{"formula": "lanthanum orthoniobate", "sg": "P2/c, no. 13", "xc": "PBEsol", "B_0 [GPa]": 146, "measured": "LaNbO4 (C2/c): bulk modulus 111 GPa (high-pressure study to 3.3 GPa)"}
{"formula": "rock-salt lead sulphide", "xc": "PET-OMAD-S (machine-learned potential)", "B_0 [GPa]": 53, "measured": "bulk modulus 62.8 GPa (rocksalt (B1))"}
{"formula": "Mg2GeSiO6", "sg": "R3, no. 146", "xc": "PBE", "B_0 [GPa]": 175}
{"formula": "In3GaSe4", "sg": "P3m1, no. 156", "xc": "LDA", "B_0 [GPa]": 29}
{"formula": "B2AlAs3", "sg": "Imm2, no. 44", "xc": "r2SCAN", "B_0 [GPa]": 111}
{"formula": "wurtzite aluminium nitride", "xc": "MACE-MPA-0 (machine-learned potential)", "B_0 [GPa]": 176, "measured": "bulk modulus 208 GPa (wurtzite)"}
{"formula": "elemental selenium", "sg": "Pm-3m, no. 221", "xc": "vdW-DF-cx", "B_0 [GPa]": 74, "measured": "Se (phase not stated): bulk modulus 9.1 GPa (measurement temperature between 1 and 300 K)"}
{"formula": "Co2NiIn", "sg": "I4/mmm, no. 139", "xc": "PET-OMat-S (machine-learned potential)", "B_0 [GPa]": 150}
{"formula": "Sc3TlN", "sg": "Pm-3m", "xc": "MACE-MPA-0 (machine-learned potential)", "B_0 [GPa]": 101}
{"formula": "seifertite (SiO2)", "sg": "Pbcn", "xc": "PET-OMat-S (machine-learned potential)", "B_0 [GPa]": 292, "measured": "SiO2 (phase not stated): bulk modulus 38 GPa (silica)"}
{"formula": "Ti4GeSi", "sg": "P-6m2, no. 187", "xc": "MACE-MPA-0 (machine-learned potential)", "B_0 [GPa]": 160}
{"formula": "Mo2Pt2Cu", "sg": "I4mm, no. 107", "xc": "SevenNet-0 (machine-learned potential)", "B_0 [GPa]": 217}
{"formula": "RbNbN2", "sg": "R-3m, no. 166", "xc": "PBE", "B_0 [GPa]": 122}
{"formula": "SnGe", "sg": "P63/mmc, no. 194", "xc": "r2SCAN", "B_0 [GPa]": 59}
{"formula": "rutile NbO2", "sg": "P42/mnm", "xc": "PBE", "B_0 [GPa]": 235, "measured": "NbO2 (distorted rutile (alpha), I41/a): bulk modulus 230 GPa (powder, equation of state from x-ray diffraction)"}
{"formula": "WTiN", "sg": "Pmn21", "xc": "PET-OMat-S (machine-learned potential)", "B_0 [GPa]": 259}